Calculations on AuSbSn (space group F-43m) with N12 yield a volume per atom of 25.5 Å^3/atom. Measurements on TiB (Pnma) find a volume of 10.67 Å³/atom (diffraction). Calculations on B27-TiB with r²SCAN yield a volume per atom of 10.6 Å^3/atom. Calculations on BaClBr (space group P4/nmm) with BLYP yield a volume per atom of 38.8 Å^3/atom. Calculations on Zn2SnO4 (zinc tin oxide) (space group I-42m) with vdW-DF yield a volume per atom of 15.1 Å^3/atom. With HSE12s, we obtain for VNi intermetallic (space group P2_1/m) (uniaxial strain ∥ [010]: -0.8%) a volume per atom of 11.4 Å^3/atom. When Cu2ZnSiS4 (Pmn21) is measured, the volume is 18.26 Å³/atom (296 K, diffraction). Calculations on Cu2ZnSiS4 (space group Pmn2_1) with SevenNet-l3i5 (machine-learned potential) yield a volume per atom of 18.3 Å^3/atom. Experimentally, BaMgSi (P4/nmm) has a volume of 27.88 Å³/atom (diffraction). With PBEsol, we obtain for BaMgSi (barium magnesium silicide) (space group Pnma) a volume per atom of 26.6 Å^3/atom. Experiment gives unstrained Ag2ZnSiO4 (Pc) a volume of 12.98 Å³/atom (diffraction). Calculations on Ag2ZnSiO4 (space group Pc) (-1% uniaxial strain along [001]) with PBEsol yield a volume per atom of 12.8 Å^3/atom. In experiments on unstrained Pt (Fm-3m), the volume is 15.08 Å³/atom (diffraction). Calculations on face-centered cubic Pt (uniaxial strain ∥ [111]: +2%) with MEAM (force field) yield a volume per atom of 15.1 Å^3/atom. Calculations on MgCd2S3 (magnesium cadmium sulfide) (space group P-3m1) with PBEsol yield a volume per atom of 19.0 Å^3/atom. In the lab, AgGaO2 (Pna21) shows a volume of 13.59 Å³/atom (293 K, diffraction). With PBEsol, we obtain for AgGaO2 (silver gallium oxide) (space group I-42d) a volume per atom of 13.4 Å^3/atom. With Stillinger-Weber (force field), we obtain for Hg2Zn3STe4 (space group R3m) a volume per atom of 28.2 Å^3/atom. Calculations on LaMgAg2In2 intermetallic (space group P-3m1) with optB86b-vdW yield a volume per atom of 23.4 Å^3/atom. With SevenNet-0 (machine-learned potential), we obtain for CoRu3 intermetallic (space group P4/mmm) a volume per atom of 13.5 Å^3/atom. With r²SCAN, we obtain for ZnSiP2 (space group P-4m2) a volume per atom of 18.8 Å^3/atom. Calculations on PtPdSe4 (platinum palladium selenide) (space group C2/m) (+0.75% (100) biaxial strain) with rVV10 yield a volume per atom of 21.5 Å^3/atom. Calculations on ordered Al0.25Ga0.75N (space group Pmm2) with GFN1-xTB (tight binding) yield a volume per atom of 12.8 Å^3/atom. With optPBE-vdW, we obtain for Ba2HFI2 (space group P-4m2) (uniaxial strain ∥ [110]: -0.8%) a volume per atom of 29.5 Å^3/atom. When CH2ClF (P21) is measured, the volume is 13.39 Å³/atom (30 K, diffraction). With r²SCAN+D3(BJ), we obtain for CH2ClF (space group P21) (remark: doubtful: two programs disagree under rVV10) a volume per atom of 13.0 Å^3/atom. With MACE-MPA-0 (machine-learned potential), we obtain for AlNbO4 (aluminum niobium oxide) (space group I4_1md) a volume per atom of 10.7 Å^3/atom. Calculations on Al3PAs2 (space group P3m1) with PET-OMat-S+D3(BJ) (machine-learned potential) yield a volume per atom of 21.9 Å^3/atom. With PET-MAD-S 1.6+D3(BJ) (machine-learned potential), we obtain for CaZnP (calcium zinc phosphide) (space group C2/m) (uniaxial strain ∥ [010]: +1%) a volume per atom of 20.7 Å^3/atom. Calculations on ordered Si0.5Ge0.5 (space group P6_3mc) with r²SCAN yield a volume per atom of 21.3 Å^3/atom. With MACE-MPA-0 (machine-learned potential), we obtain for LaYPt2 intermetallic (space group Amm2) (+1.6% (001) biaxial strain) a volume per atom of 24.4 Å^3/atom.